* K2U(PO4)2 [P-3, No. 147]: r2SCAN+U net spin moment 0.15 μ_B/atom
* GdCl2F [C2/c, No. 15]: r2SCAN net spin moment 0.00 μ_B/atom
* Ag2Pb2NpO6 [C2/m, No. 12]: r2SCAN net spin moment 0.09 μ_B/atom
* HfVF6 [C2/m, No. 12]: r2SCAN+U net spin moment 0.00 μ_B/atom
* Fe3Rh2Ir4 [C2/m]: r2SCAN net spin moment 0.00 μ_B/atom
* AgMn2S4 [Fd-3m, No. 227]: r2SCAN net spin moment 1.00 μ_B/atom
* LaRhPdP2 [P4/nmm, No. 129]: r2SCAN net spin moment 0.00 μ_B/atom
* CaCuMg30O32 [P4/mmm]: r2SCAN+U net spin moment 0.00 μ_B/atom
* Li4Co2OF7 [Pc, No. 7]: r2SCAN+U net spin moment 0.07 μ_B/atom
* Cu2CdO3 [Pmmn, No. 59]: r2SCAN+U net spin moment 0.00 μ_B/atom
* Y3RuN [Cmcm, No. 63]: r2SCAN net spin moment 0.07 μ_B/atom
* Sr3Fe2O4Cl2 [I4/mmm]: r2SCAN+U net spin moment 0.00 μ_B/atom
* EuCO2Cl [C2/m, No. 12]: r2SCAN net spin moment 1.40 μ_B/atom
* Co2MnAl [P4/mmm]: r2SCAN net spin moment 1.02 μ_B/atom [measured: Co2MnAl (Fm-3m): net moment 1 μB/atom (at 4.2 K, by magnetometry, on a polycrystal)]
* NiSb2F8 [C2/c, No. 15]: r2SCAN+U net spin moment 0.00 μ_B/atom
* InV3O8 [P1, No. 1]: r2SCAN+U net spin moment 0.17 μ_B/atom
* Na2MnFeF7 [Imma, No. 74]: r2SCAN+U net spin moment 0.00 μ_B/atom
* Y2FeRuSi2 [P-4m2]: r2SCAN net spin moment 0.05 μ_B/atom
* HfCo3Al2 [P4/mmm, No. 123]: r2SCAN net spin moment 0.00 μ_B/atom
* scheelite-type EuMoO4: r2SCAN net spin moment 1.17 μ_B/atom
* WP5O15 [P2_1/m, No. 11]: r2SCAN+U+rVV10 net spin moment 0.00 μ_B/atom
* Sc3MnIr4 [P4/mmm, No. 123]: r2SCAN net spin moment 0.00 μ_B/atom
* Hf9V4S [P6_3/mmc, No. 194]: r2SCAN net spin moment 0.01 μ_B/atom
* CrAsSe [Pca2_1, No. 29]: r2SCAN net spin moment 1.00 μ_B/atom